Calculated properties

HSE06 predicts that BaLaNiSbO₆ (Cm, no. 8) (P = 4 GPa) has a maximum site-projected spin moment of 1.734 μ_B.
PBEsol gives Ti₂RuNiBi₂ (I4̄2d, no. 122) ((001) biaxial strain, ε = +0.8%) an atomic volume of 19 Å^3/atom.
SCAN gives Ti₆Ge₂Pt (P6̄2m, no. 189) (remark: doubtful: it includes the strain energy of another functional's geometry) a ΔHf of -0.8 eV per atom.
HSE06+D3(BJ) predicts that C₁₂H₁₄Ru (P2₁2₁2₁, no. 19) (P = 4.5 GPa) (remark: doubtful: the cell isn't fully relaxed) has an atomic volume of 7 Å^3/atom. Experimentally, C12H14Ru (P212121) at ambient pressure has a volume of 8.68 Å³/atom (100 K, diffraction).